{"formula": "Ba₃Ir(CN)₃", "sg": "P6̄", "xc": "DFT (r2SCAN)", "maximum local moment m_max [μ_B]": 0.04, "spontaneous magnetization [T]": 0.05, "magnitude of the spin polarization at the Fermi level [%]": 28, "FM stabilisation energy against the most favourable competing order [meV per magnetic atom]": 36}
{"formula": "YFeO₃ (yttrium orthoferrite)", "sg": "P6₃cm", "xc": "r2SCAN+U", "remark": "the magnetic order is undecided", "maximum local moment m_max [μ_B]": 3.86, "spontaneous magnetization [T]": 0.00, "FM stabilisation energy against the most favourable competing order [meV per magnetic atom]": -133, "expt.": "YFeO3 (Pnma): saturation magnetisation 0.0105 T (orthoferrite, weak net moment)"}
{"formula": "Li₅MnO₆", "sg": "C2/m", "xc": "r2SCAN+U", "maximum local moment m_max [μ_B]": 2.41, "spontaneous magnetization [T]": 0.70, "magnitude of the spin polarization at the Fermi level [%]": 100, "FM stabilisation energy against the most favourable competing order [meV per magnetic atom]": 34.8}
{"formula": "Cr2SnS4", "sg": "Imma", "xc": "DFT (r2SCAN)", "maximum local moment m_max [μ_B]": 2.94, "spontaneous magnetization [T]": 0.50, "magnitude of the spin polarization at the Fermi level [%]": 68, "FM stabilisation energy against the most favourable competing order [meV per magnetic atom]": 7}
{"formula": "CoGeF₈", "sg": "P2₁/c", "xc": "r2SCAN+U", "remark": "the magnetic order is undecided", "maximum local moment m_max [μ_B]": 2.27, "spontaneous magnetization [T]": 0.00, "FM stabilisation energy against the most favourable competing order [meV per magnetic atom]": -1}
{"formula": "Y₃Fe₄Ni₂Ge₃Si₃", "sg": "Imm2", "xc": "DFT (r2SCAN)", "maximum local moment m_max [μ_B]": 2.44, "spontaneous magnetization [T]": 0.00, "magnitude of the spin polarization at the Fermi level [%]": 0.0, "FM stabilisation energy against the most favourable competing order [meV per magnetic atom]": -12.8}
{"formula": "ZrCl₂ (zirconium dichloride)", "sg": "P1̄", "xc": "r2SCAN+rVV10", "maximum local moment m_max [μ_B]": 0.17, "spontaneous magnetization [T]": 0.00, "FM stabilisation energy against the most favourable competing order [meV per magnetic atom]": -43}
{"formula": "CeFeNi₄", "sg": "Cmmm", "xc": "DFT (r2SCAN)", "maximum local moment m_max [μ_B]": 2.91, "spontaneous magnetization [T]": 0.49, "magnitude of the spin polarization at the Fermi level [%]": 56, "expt.": "CeFeNi4 (P6/mmm): saturation moment per atom 0.503 μB"}
{"formula": "BeFeF₅", "sg": "C2/c", "xc": "r2SCAN+U", "maximum local moment m_max [μ_B]": 4.11, "spontaneous magnetization [T]": 0.00, "FM stabilisation energy against the most favourable competing order [meV per magnetic atom]": -46}
{"formula": "Gd₆AlSb₂", "sg": "P6̄2m", "xc": "DFT (PBE)", "maximum local moment m_max [μ_B]": 7.41, "spontaneous magnetization [T]": 2.12, "magnitude of the spin polarization at the Fermi level [%]": 70, "FM stabilisation energy against the most favourable competing order [meV per magnetic atom]": 46}
{"formula": "NaMnCrF₆", "sg": "P4₂nm", "xc": "DFT (PBE)", "maximum local moment m_max [μ_B]": 4.18, "spontaneous magnetization [T]": 0.00, "expt.": "NaMnCrF6 (phase not stated): saturation moment per atom 0.67 μB (4.2 K)"}
{"formula": "Li₂Ni₃F₈", "sg": "Pmna", "xc": "r2SCAN+U", "remark": "the magnetic order is undecided", "maximum local moment m_max [μ_B]": 1.76, "spontaneous magnetization [T]": 0.00, "FM stabilisation energy against the most favourable competing order [meV per magnetic atom]": -10}
{"formula": "Cr₂GeO₅", "sg": "P1̄", "xc": "DFT (r2SCAN)", "maximum local moment m_max [μ_B]": 2.39, "spontaneous magnetization [T]": 0.00, "FM stabilisation energy against the most favourable competing order [meV per magnetic atom]": -40}
{"formula": "MgMnF₃", "sg": "Pm3̄m", "xc": "r2SCAN+U", "maximum local moment m_max [μ_B]": 5.10, "spontaneous magnetization [T]": 0.00, "FM stabilisation energy against the most favourable competing order [meV per magnetic atom]": -128}
{"formula": "CsCrBr4", "sg": "C2/c", "xc": "DFT (PBE)", "maximum local moment m_max [μ_B]": 2.78, "spontaneous magnetization [T]": 0.13, "FM stabilisation energy against the most favourable competing order [meV per magnetic atom]": 0.0}
{"formula": "URhGe₂", "sg": "Immm", "xc": "DFT (r2SCAN)", "maximum local moment m_max [μ_B]": 2.47, "spontaneous magnetization [T]": 0.00, "magnitude of the spin polarization at the Fermi level [%]": 0.0, "FM stabilisation energy against the most favourable competing order [meV per magnetic atom]": -24, "expt.": "saturation moment per atom 0.192 μB (single crystal, 2 K, SQUID magnetometry)"}
{"formula": "KDy₂NiO₅", "sg": "P2₁/c", "xc": "r2SCAN+U", "remark": "4f moments left out; the magnetic order is undecided", "maximum local moment m_max [μ_B]": 0.82, "spontaneous magnetization [T]": 0.00, "FM stabilisation energy against the most favourable competing order [meV per magnetic atom]": -0.3}
{"formula": "SrCaCo₄As₄", "sg": "Cmmm", "xc": "DFT (r2SCAN)", "maximum local moment m_max [μ_B]": 0.77, "spontaneous magnetization [T]": 0.20, "magnitude of the spin polarization at the Fermi level [%]": 22, "FM stabilisation energy against the most favourable competing order [meV per magnetic atom]": 2}
{"formula": "1111-type SrFeAsF", "xc": "DFT (r2SCAN)", "maximum local moment m_max [μ_B]": 2.93, "spontaneous magnetization [T]": 0.00, "FM stabilisation energy against the most favourable competing order [meV per magnetic atom]": -324, "expt.": "ordered moment 0.58 μB (for Fe, in the orthorhombic phase below 180 K, at 2 K, by neutron diffraction, on a powder)"}
{"formula": "CuMn₂S₃", "sg": "Cc", "xc": "DFT (r2SCAN)", "remark": "the magnetic order is undecided", "maximum local moment m_max [μ_B]": 3.96, "spontaneous magnetization [T]": 0.00, "magnitude of the spin polarization at the Fermi level [%]": 0.0, "FM stabilisation energy against the most favourable competing order [meV per magnetic atom]": -3.4}
{"formula": "Ni₂FeAl", "sg": "Fm3̄m", "xc": "DFT (r2SCAN)", "maximum local moment m_max [μ_B]": 3.09, "spontaneous magnetization [T]": 0.94, "magnitude of the spin polarization at the Fermi level [%]": 63}
{"formula": "MoOCl", "sg": "P2₁/m", "xc": "r2SCAN+rVV10", "maximum local moment m_max [μ_B]": 1.40, "spontaneous magnetization [T]": 0.00, "FM stabilisation energy against the most favourable competing order [meV per magnetic atom]": -184}
{"formula": "MnS3", "sg": "R-3", "xc": "DFT (PBE)", "maximum local moment m_max [μ_B]": 4.06, "spontaneous magnetization [T]": 0.00, "FM stabilisation energy against the most favourable competing order [meV per magnetic atom]": -111}
{"formula": "VOF (vanadium(III) oxyfluoride)", "sg": "P6̄m2", "xc": "DFT (PBE)", "maximum local moment m_max [μ_B]": 1.18, "spontaneous magnetization [T]": 0.00, "magnitude of the spin polarization at the Fermi level [%]": 0.0, "FM stabilisation energy against the most favourable competing order [meV per magnetic atom]": -37}
{"formula": "Ca₃Ti₂Ir₂O₁₂", "sg": "P1", "xc": "r2SCAN+rVV10", "maximum local moment m_max [μ_B]": 0.79, "spontaneous magnetization [T]": 0.21, "magnitude of the spin polarization at the Fermi level [%]": 100, "FM stabilisation energy against the most favourable competing order [meV per magnetic atom]": 27}
{"formula": "Rb2Fe(SO4)F2", "sg": "P21/m", "xc": "r2SCAN+U", "remark": "the magnetic order is undecided", "maximum local moment m_max [μ_B]": 3.47, "spontaneous magnetization [T]": 0.28, "FM stabilisation energy against the most favourable competing order [meV per magnetic atom]": 0.0}
{"formula": "TiCoRhGe", "sg": "F4̄3m", "xc": "DFT (r2SCAN)", "maximum local moment m_max [μ_B]": 1.62, "spontaneous magnetization [T]": 0.43, "magnitude of the spin polarization at the Fermi level [%]": 100, "FM stabilisation energy against the most favourable competing order [meV per magnetic atom]": 33}
{"formula": "cubic potassium manganese fluoride", "xc": "r2SCAN+rVV10", "maximum local moment m_max [μ_B]": 4.18, "spontaneous magnetization [T]": 0.00, "FM stabilisation energy against the most favourable competing order [meV per magnetic atom]": -56, "expt.": "ordered moment 5 μB (perovskite, for Mn)"}
{"formula": "MgCr2Se4", "sg": "Fd-3m", "xc": "DFT (r2SCAN)", "maximum local moment m_max [μ_B]": 2.95, "spontaneous magnetization [T]": 0.45}
{"formula": "Lu2Ru3Si", "sg": "R-3m", "xc": "DFT (r2SCAN)", "remark": "the magnetic order is undecided", "maximum local moment m_max [μ_B]": 0.62, "spontaneous magnetization [T]": 0.20, "magnitude of the spin polarization at the Fermi level [%]": 28, "FM stabilisation energy against the most favourable competing order [meV per magnetic atom]": 2.1}
{"formula": "UPtAs", "sg": "F4̄3m", "xc": "DFT (r2SCAN)", "maximum local moment m_max [μ_B]": 2.30, "spontaneous magnetization [T]": 0.00, "magnitude of the spin polarization at the Fermi level [%]": 0.0, "FM stabilisation energy against the most favourable competing order [meV per magnetic atom]": -140.7}
{"formula": "Ba12Cr10B2O31", "sg": "C2", "xc": "r2SCAN+U", "maximum local moment m_max [μ_B]": 2.34, "spontaneous magnetization [T]": 0.00, "FM stabilisation energy against the most favourable competing order [meV per magnetic atom]": -67}